Simulation summary

Crystal; Space group; Theory; Result; experiment
LiRaSeF; P4/nmm; r2SCAN+rVV10; "density 6.09 g/cm³; energy relative to competing phases 39 meV/atom; cohesive energy 4.41 eV atom⁻¹"; -
AuPb2; I4/mcm; r²SCAN; "density 12.92 g/cm³; energy relative to competing phases -6 meV/atom; cohesive energy 3.10 eV atom⁻¹; D(EF) 0.34 per eV per atom"; -
TiCuH; P4/nmm; r²SCAN; total magnetic moment per atom 0.00 μB per atom; -
K3LiO2; Ibam; HSE; V/N 18.2 Å³/atom; -
LiYCu2P2; P-3m1; r²SCAN; calculated energy gap 0.00 eV; -
ScZrMnNi3; R3m; r²SCAN; "density 7.13 g/cm³; energy relative to competing phases 17 meV/atom; cohesive energy 4.88 eV atom⁻¹; D(EF) 0.77 per eV per atom"; -
K2AuP; Cmcm; GGA-PBE; "density 4.36 g/cm³; energy relative to competing phases -53 meV/atom; cohesive energy 2.58 eV atom⁻¹"; -
MgFe2AsN; Cmcm; r²SCAN; "density 5.65 g/cm³; cohesive energy 4.04 eV atom⁻¹; D(EF) 0.082 per eV per atom"; -
Sr3Fe2O5Cl2; I4/mmm; GGA-PBE; V/N 16.2 Å³/atom; volume = 15.40 Å³/atom (diffraction)
Lu2TiO5; P21/m; HSE; calculated energy gap 5.03 eV; -
NiMnF6; I4/m; r2SCAN+U; total magnetic moment per atom 0.62 μB per atom; NiMnF6 (LiSbF6 type, R-3): saturation moment per atom = 0.569 μB (4.2 K, magnetization vs 1/H)
Cu2GaSiPS3; Pmn21; r²SCAN; V/N 18.1 Å³/atom; -
PbGeO3; R-3; r2SCAN+rVV10; calculated minimum direct energy gap 3.60 eV; -
Mo3P5; P-6m2; r²SCAN; V/N 15.9 Å³/atom; -
iron(II) tungstate; F-43m; GGA-PBE; "density 3.19 g/cm³; energy relative to competing phases 32 meV/atom; cohesive energy 6.08 eV atom⁻¹; D(EF) 0.72 per eV per atom"; FeWO4 (ferberite, P2/c): density = 7.518 g/cm³ (single crystal, X-ray density)
MnTi(BO3)2; R-3; r2SCAN+U; lower of the donor d fraction at the top of the valence band and the acceptor d fraction at the bottom of the conduction band 52 %; -
brannerite UTi2O6; -; r2SCAN+U; calculated energy gap 1.34 eV; -
Ra(PF6)2; P-3m1; r2SCAN+rVV10; formation energy -3.16 eV atom⁻¹; -
KOsO3; Pm-3m; r2SCAN+rVV10; "density 7.87 g/cm³; energy relative to competing phases 25 meV/atom; cohesive energy 5.10 eV atom⁻¹"; -
U3Ir3Zn3H2; P-62m; r²SCAN; "density 13.78 g/cm³; cohesive energy 4.68 eV atom⁻¹; D(EF) 0.745 per eV per atom"; -
Si2NCl7; P1; r2SCAN+D4; "density 1.82 g/cm³; energy relative to competing phases 217 meV/atom"; -
barium plumbate; Imma; r²SCAN; "ΔE for O2 release 2.23 eV per molecule; first-step weight loss due to O2 release 1.4 %"; -
Li2Mn2GaTe5; P1; r²SCAN; "density 4.53 g/cm³; energy relative to competing phases 64 meV/atom; cohesive energy 3.03 eV atom⁻¹; D(EF) 0.33 per eV per atom"; -
KLaPdO3; C2/m; r²SCAN; total magnetic moment per atom 0.00 μB per atom; -